Simulation summary

Task: estimate the PBE+D3(BJ) result for Al2GaSb2As (space group P3m1).
Answer: Hill shear modulus 30.10 GPa, Young's modulus (Voigt–Reuss–Hill average) 76.65 GPa, C11 98.67 GPa, C12 38.68 GPa, C13 28.92 GPa and C33 116.5 GPa

Task: estimate the SevenNet-l3i5 (machine-learned potential) result for FeCoPdMn (space group Pmmm) (remark: doubtful: it relaxed to a cell whose proportions differ from the given one's by over 8%).
Answer: Hill shear modulus 42.35 GPa, Young's modulus (Voigt–Reuss–Hill average) 117.0 GPa, ν (Hill average) 0.381, longitudinal sound velocity vl (polycrystalline) 5.054 km s⁻¹, shear sound speed (polycrystalline) 2.216 km s⁻¹ and θD from elastic constants 314.4 K

Q: What does vdW-DF-cx give for zinc-blende GaSb?
A: The Hill shear modulus is 29.12 GPa, the Young's modulus (Voigt–Reuss–Hill average) is 73.23 GPa, the C11 is 77.50 GPa, the C12 is 36.66 GPa, the C44 is 36.94 GPa and the ν (Hill average) is 0.257.
When it is measured, the shear modulus is 34 GPa (polycrystal, 298 K), the Young's modulus is 76 GPa (cubic, 298 K), the C11 is 88.3 GPa, the C12 is 40.4 GPa (cubic, 298 K), the C44 is 43.22 GPa (single crystal, 300 K) and the Poisson's ratio is 0.31 (zincblende).

Task: estimate the SevenNet-0 (machine-learned potential) result for SrAgFeO3 (space group P2/m).
Answer: Hill shear modulus 19.21 GPa and Young's modulus (Voigt–Reuss–Hill average) 52.33 GPa

Q: What does SevenNet-l3i5 (machine-learned potential) give for ScVZn2 (space group P4/mmm)?
A: The Hill shear modulus is 29.60 GPa, the Young's modulus (Voigt–Reuss–Hill average) is 81.34 GPa, the C11 is 118.2 GPa, the C12 is 113.3 GPa, the C13 is 100.9 GPa and the C33 is 110.6 GPa.

Q: What does PET-OMat-S+D3(BJ) (machine-learned potential) give for InVC2 (space group P63mc)?
A: The Hill shear modulus is 38.15 GPa, the Young's modulus (Voigt–Reuss–Hill average) is 105.5 GPa, the C11 is 226.6 GPa, the C12 is 142.1 GPa, the C13 is 94.55 GPa and the C33 is 242.3 GPa.

Task: estimate the PET-OMat-S (machine-learned potential) result for Al5In3P2N2Sb4 (space group Cm).
Answer: Hill shear modulus 22.34 GPa and Young's modulus (Voigt–Reuss–Hill average) 59.78 GPa

Q: What does MACE-MPA-0 (machine-learned potential) give for TiTaAgCu2 (space group I4mm)?
A: The Hill shear modulus is 38.80 GPa, the Young's modulus (Voigt–Reuss–Hill average) is 105.1 GPa, the C11 is 159.3 GPa, the C12 is 96.90 GPa, the C13 is 106.0 GPa and the C33 is 145.2 GPa.

Q: What does PET-OMat-S (machine-learned potential) give for NaCl-type ScS?
A: The Hill shear modulus is 39.81 GPa, the Young's modulus (Voigt–Reuss–Hill average) is 105.1 GPa, the C11 is 219.5 GPa, the C12 is 36.29 GPa and the C44 is 21.01 GPa.

Q: What does PET-OMat-S (machine-learned potential) give for YBaCuCrO5 (space group P4mm)?
A: The Hill shear modulus is 57.30 GPa, the Young's modulus (Voigt–Reuss–Hill average) is 145.1 GPa, the C11 is 271.0 GPa, the C12 is 136.5 GPa, the C13 is 55.91 GPa and the C33 is 86.88 GPa.

Task: estimate the PBE+D3(BJ) result for trigonal Te (space group P3121) (remark: doubtful).
Answer: Hill shear modulus 24.52 GPa, Young's modulus (Voigt–Reuss–Hill average) 60.29 GPa, C11 55.97 GPa, C12 12.21 GPa, C13 33.94 GPa and C33 89.10 GPa
When it is measured, the shear modulus is 16 GPa (trigonal), the Young's modulus is 41 GPa, the C11 is 34.4 GPa (trigonal, single crystal, 298 K), the C12 is 8.45 GPa (single crystal), the C13 is 24.5 GPa (single crystal) and the C33 is 72.2 GPa (trigonal, single crystal).

Q: What does PET-OMat-S (machine-learned potential) give for InGaNAs (space group R3m)?
A: The Hill shear modulus is 40.86 GPa, the Young's modulus (Voigt–Reuss–Hill average) is 104.7 GPa, the C11 is 149.6 GPa, the C12 is 50.68 GPa, the C13 is 37.66 GPa and the C33 is 167.6 GPa.

Task: estimate the MACE-MPA-0+D3(BJ) (machine-learned potential) result for Ga4TeSe2S (space group P3m1).
Answer: Hill shear modulus 18.47 GPa, Young's modulus (Voigt–Reuss–Hill average) 46.62 GPa, C11 71.82 GPa, C12 20.99 GPa, C13 15.06 GPa and C33 52.91 GPa

Task: estimate the PET-MAD-S 1.6 (machine-learned potential) result for AgCu2Al (space group F-43m).
Answer: Hill shear modulus 29.15 GPa, Young's modulus (Voigt–Reuss–Hill average) 81.16 GPa, C11 129.0 GPa, C12 123.6 GPa, C44 84.61 GPa and ν (Hill average) 0.392

Q: What does MACE-MPA-0 (machine-learned potential) give for rock-salt CeS (using the LaS cell parameters)?
A: The Hill shear modulus is 35.97 GPa, the Young's modulus (Voigt–Reuss–Hill average) is 86.74 GPa, the C11 is 130.3 GPa, the C12 is 8.52 GPa, the C44 is 24.92 GPa and the ν (Hill average) is 0.206.

Task: estimate the PET-OMAD-S (machine-learned potential) result for Li6SiWSe8 (space group P-42m).
Answer: Hill shear modulus 2.89 GPa, Young's modulus (Voigt–Reuss–Hill average) 7.82 GPa, C11 21.02 GPa, C12 3.26 GPa, C13 2.08 GPa and C33 21.90 GPa